Simulation summary

Mg2AgLi (Fm-3m), at 8 GPa / PET-OMAD-S (machine-learned potential) / cell volume per atom: 15.8 Å3/atom
lonsdaleite (C), 6 GPa / DFT (LDA) / cell volume per atom: 5.6 Å3/atom [experiment: C (P63/mmc) at ambient pressure: volume 5.66 Å³/atom (diffraction)]
Hf₂ZrBa₃O₉ (P4/mmm) / SevenNet-0 (machine-learned potential) / lowest zone-center optical phonon frequency (negative if imaginary): 63.82 cm^-1
RuFe (P4/mmm), under uniaxial strain of -0.5% in the [100] direction / SevenNet-l3i5 (machine-learned potential) / lowest zone-center optical phonon frequency (negative if imaginary): 104.0 cm^-1
Co₂Ti (Fd-3m), at the lattice parameters of ZrCo₂ / DFT (PBEsol) / lowest zone-center optical phonon frequency (negative if imaginary): 65.26 cm^-1
LiCs₂SbI₆ (Fm-3m), -0.75% (001) biaxial strain / DFT (r2SCAN) / E_strain: 0.421 meV/atom / mean in-plane normal stress in the tension-positive convention: -0.213 GPa
GaAuTe₂ (P3m1), -2% (0001) biaxial strain / optB88-vdW (remark: doubtful) / ⟨v_F⟩: 3.420 10⁵ m/s
rock-salt BiLa / DFT (PBEsol) / electronic density of states near the Fermi level (within about 0.2 eV): 0.155 states/eV per atom / ⟨v_F⟩: 5.277 10⁵ m/s / arithmetic mean of the Voigt and Reuss shear moduli: 28.43 GPa / isotropic Young's modulus in the Voigt–Reuss–Hill (VRH) scheme: 72.37 GPa / elastic modulus C11: 133.9 GPa / elastic modulus C12: 12.76 GPa